Simulation summary

Within r2SCAN, orthorhombic Ti2VSi3 [Amm2] (under biaxial strain of -1.6% in the (100) plane) is found to have an average volume per atom of 13.6 Å³/atom.

PuCl3 [P63/m] was studied in PBEsol (remark: doubtful), where its density of states N(E) averaged over approximately E_F ± 0.2 eV equals 2.174 states/eV per atom and its degree of spin polarisation around E_F equals 100 %.

hexagonal Hf4AlC2As [P-6m2] was studied in PBEsol, where its C33 equals 272.4 GPa, its C44 equals 122.6 GPa, its VRH Poisson's ratio equals 0.235, its v_L (polycrystal) equals 5.131 km s⁻¹, its v_t (polycrystal) equals 3.021 km s⁻¹ and its Debye temperature from elastic wave velocities equals 396.6 K.

zircon-type scandium vanadate was studied in r2SCAN (remark: without LO-TO splitting), where its top zone-centre optical mode equals 939 1/cm. When it is measured, the highest zone-centre phonon is 914.2 cm⁻¹ (powder, Raman).

Within r2SCAN, orthorhombic CoCuAl2 [Imm2] is found to have a density of states N(E) averaged over approximately E_F ± 0.2 eV of 0.364 states/eV per atom, a ⟨v_F⟩ of 4.466 10⁵ m/s, a free-carrier plasma energy averaged over all directions of 4.483 eV and an orientation-averaged ρλ product of 13.47 10⁻¹⁶ Ω m².

Within r2SCAN, hexagonal ordered ZnTe0.25S0.75 [P63mc] is found to have a density of 4.656 g/cm^3, an average nearest-neighbor distance ⟨d_NN⟩ of 2.382 Å, a lattice parameter along the a axis of 7.868 Å, a c of 6.457 Å, an average distance d_avg from S to the 4 nearest atoms of 2.358 Å and an average distance d_avg from Te to the 4 nearest atoms of 2.596 Å.

Within PBEsol, Mg3RhCu2 [P-3m1] is found to have a density of states N(E) averaged over approximately E_F ± 0.2 eV of 0.391 states/eV per atom, a free-carrier plasma energy averaged over all directions of 6.696 eV, a basal-plane Drude plasma energy ħω_p of 6.635 eV, a Drude ħω_p (c-axis component) of 6.816 eV, an orientation-averaged ρλ product of 8.998 10⁻¹⁶ Ω m² and a resistivity–mean free path product in the basal plane of 9.106 10⁻¹⁶ Ω m².

orthorhombic LiSi2Sb3 [Imm2] was studied in PBEsol, where its B_0 equals 37 GPa.

Within MS1, cubic NaAu3SnTe4 [P-43m] is found to have a formation energy of -0.07 eV/atom.

Within HSE06, tetragonal Ni5SbTe2 [I4/mmm] is found to have a density of states N(E) averaged over approximately E_F ± 0.2 eV of 0.401 states/eV per atom.

Within HSE06, magnesium metagermanate ilmenite (under biaxial strain of +1.5% in the (10-10) plane) is found to have a lowest optical-branch frequency at the BZ center (negative for an imaginary mode) of 198.1 1/cm.

Within DD-PBE0, orthorhombic K2PtSe2 [Immm] (shear strain of +1.5% between the [100] and [010] directions) is found to have a calculated bandgap of 2.20 eV.

orthorhombic K2PtS2 [Immm] (under biaxial strain of +2% in the (010) plane) was studied in PET-OMat-S (machine-learned potential), where its E(ε) − E(0) equals 5.521 meV per atom and its average in-plane stress (σ_xx + σ_yy)/2 (tensile > 0) equals 1.716 GPa.

trigonal ordered W0.75Mo0.25S1.25Se0.75 [P3m1] (uniaxial strain ∥ [11-20]: -0.8%) was studied in r²SCAN+D3(BJ), where its mean ε_trans equals 0.146 %.

Within HSE06, Ta2CrCu [Fm-3m] is found to have a calculated bandgap of 0.00 eV.

orthorhombic YZn3Ru2 [Cmmm] (in the unit cell of YZn3Co2) was studied in PBEsol+SOC, where its density of states N(E) averaged over approximately E_F ± 0.2 eV equals 0.495 states/eV per atom.

Within GAM, monoclinic CaLuLiS3 [C2/m] is found to have a calculated lowest direct bandgap of 2.180 eV.

Within HSE06, rhombohedral CoIr3Sb4Te4 [R3] (under biaxial strain of +1.2% in the (0001) plane) is found to have a calculated bandgap of 1.14 eV.

rhombohedral SiCl3 [R-3] (pressure: 2 GPa) was studied in HSE06+D3, where its lattice parameter along the a axis equals 5.989 Å, its c equals 19.98 Å, its density equals 2.158 g/cm^3, its average nearest-neighbor distance ⟨d_NN⟩ equals 2.020 Å, its smallest first-neighbour distance of silicon equals 2.020 Å and its maximum distance from Si to its first-shell neighbors equals 2.020 Å.

Within SevenNet-l3i5 (machine-learned potential), rhombohedral SnCd3SSe3 [R3m] (remark: without LO-TO splitting) is found to have a top zone-centre optical mode of 203 1/cm.

Within optB88-vdW, rutile germanium oxide [P42/mnm] (-2.25% (110) biaxial strain, out-of-plane dimension fixed) is found to have a calculated bandgap of 1.18 eV. Experimentally, unstrained GeO2 (rutile, P42/mnm) has an optical gap of 5.35 eV (direct-allowed transition).

orthorhombic ordered Ge1.5Si1.5C [Pmm2] (pressure: 4.5 GPa) was studied in PBEsol, where its average volume per atom equals 15.2 Å³/atom.

Within PBEsol, W3RuN4 [P-3m1] is found to have a formation energy of -0.22 eV/atom.

Within HSE06, tetragonal Cs2SnCl4Br2 [I4/mmm] is found to have a density of 3.583 g/cm^3, an average nearest-neighbor distance ⟨d_NN⟩ of 2.792 Å, a lattice parameter along the a axis of 7.727 Å, a c of 10.65 Å and an average Sn-site bond length (6 nearest neighbors) of 2.504 Å.

rhombohedral ordered ZnS0.5Se0.5 [R3m] (under biaxial strain of +1% in the (0001) plane) was studied in PBEsol, where its calculated bandgap equals 1.41 eV.

rhombohedral Ta3Mo3Pt2 [R32] was studied in AM05, where its average volume per atom equals 16.0 Å³/atom.

Within PBEsol+D3(BJ), tetragonal KRb2TeF [P4/mmm] is found to have a formation energy of -1.77 eV/atom.

Within HSE06, orthorhombic V3C2N [Immm] is found to have an average volume per atom of 8.6 Å³/atom.

Within HSE03, hexagonal LaHfAu2Ga2 [P-6m2] is found to have a calculated bandgap of 0.00 eV.

Within PBEsol, Au3Al [P4/mmm] is found to have a lowest optical-branch frequency at the BZ center (negative for an imaginary mode) of 41.70 1/cm.

VTe2 [P-3m1] was studied in mBEEF (remark: doubtful: the cells may be in different spin or electronic states, so their differences needn't come from the stated change), where its magnetization M equals 0.43 Bohr magnetons per atom.

Within PBEsol, hexagonal SrZnSi [P63/mmc] (in the unit cell of BaZnSi) is found to have a calculated bandgap of 0.00 eV.